At the HSE level, Sn$_2$HfGeAs$_4$ in No. 8 shows a mean first-shell distance at the As site of 2.608 Å.
In the lab, SnS2 (P63mc) shows a = 3.645 Å (4H). In the lab, SnS2 (hexagonal, P-3m1) shows a density of 4.5 g/cm³. At the HSE06+D3 level, 4H-SnS$_2$ in No. 186 shows a cell length a of 3.648 Å, a lattice constant c of 12.17 Å, a volumetric mass density of 4.329 g cm⁻³, an average nearest-neighbor distance ⟨d$_{NN}$⟩ of 2.557 Å, a shortest Sn nearest-neighbour distance of 2.557 Å and a longest Sn bond length in the first coordination shell of 2.557 Å.
According to HSE, SrCuO2 in Cmcm (-3% biaxial strain in the (010) plane) (remark: doubtful: a missing or small moment may come from starting with too little spin, or none) has a density of states within about 0.2 eV of the Fermi energy of 0.131 states/eV per atom.
According to GGA-PBEsol, TlCdInI$_5$Br in No. 1 has a reciprocal of the direction-averaged inverse hole effective mass of 0.748 m_e, a Hill-averaged shear modulus G$_H$ of 5.78 GPa, a Hill-averaged Young's modulus of 15.46 GPa, a largest normal-mode wavenumber at the simulation cell's Brillouin-zone center of 152.6 cm-1, an alloy formation enthalpy from the P312 parent compounds TlCdInBr$_6$ and TlCdInI$_6$ of 0.287 meV per atom and an isotropic Poisson ratio (VRH) of 0.336.
Measurements on Sn3N4 (γ, spinel, Fd-3m) find a shear modulus of 64 GPa (nanoindentation). According to GGA-PBEsol, β-Sn$_3$N$_4$ in No. 176 has a Hill-averaged shear modulus G$_H$ of 32.10 GPa, a Hill-averaged Young's modulus of 88.01 GPa, an elastic tensor component C$_{11}$ of 142.8 GPa, an elastic tensor component C$_{12}$ of 106.3 GPa, an elastic tensor component C$_{13}$ of 69.83 GPa and an elastic tensor component C$_{33}$ of 256.6 GPa.
At the r²SCAN level, PdPt5 in C2/m shows a volumetric mass density of 19.69 g cm⁻³, an average nearest-neighbor distance ⟨d$_{NN}$⟩ of 2.770 Å, a cell length a of 9.215 Å, a unit-cell parameter b of 2.777 Å, a lattice constant c of 7.882 Å and an angle between the a and c axes of the conventional cell of 115.2 deg.
According to GGA-PBEsol, Zr$_4$RhGa in No. 97 has a product of resistivity and electron mean free path in the ab plane of 22.39 10⁻¹⁶ Ω m², a bulk resistivity × MFP, c direction of 10.07 10⁻¹⁶ Ω m², an isotropic Poisson ratio (VRH) of 0.373, a longitudinal wave velocity of the polycrystalline aggregate of 4.808 km/s, a transverse sound velocity v$_t$ of the polycrystalline aggregate of 2.165 km/s and a θ$_D$ from elastic constants of 271.0 K.
Measurements on unstrained MgO (Fm-3m) find a band gap of 7.8 eV. At the BEEF-vdW level, B1 MgO (biaxial ε$_∥$ = +1.2%, (110) plane) shows a calculated band gap of 4.40 eV.
At the vdW-DF3-opt1 level, CsCdP in No. 194 shows an elastic tensor component C$_{33}$ of 44.28 GPa, an elastic tensor component C$_{44}$ of 14.67 GPa, an isotropic Poisson ratio (VRH) of 0.242, a longitudinal wave velocity of the polycrystalline aggregate of 3.510 km/s, a transverse sound velocity v$_t$ of the polycrystalline aggregate of 2.049 km/s and a θ$_D$ from elastic constants of 213.8 K.
According to HSE, MgMnAu3Sn in R3m (remark: not the ground state; doubtful: the cell and its end members may not have kept one structure) has an alloy formation enthalpy from the F$\bar{4}$3m parent compounds MgMn$_4$Sn and MgAu$_4$Sn of -489.8 meV per atom.
According to GGA-PBEsol, ZnCd$_4$S$_2$Te$_3$ in No. 160 has a heat of formation of -0.45 eV per atom.
At the r2SCAN+rVV10 level, TaSn3S5Te2Se in Pm shows a density of states within about 0.4 eV of the Fermi energy of 0.199 states/eV per atom, a largest normal-mode wavenumber at the simulation cell's Brillouin-zone center of 347.2 cm-1 and an alloy formation enthalpy from the Pm parent compounds TaSn$_3$S$_5$Se$_3$ and TaSn$_3$S$_5$Te$_3$ of 5.470 meV per atom.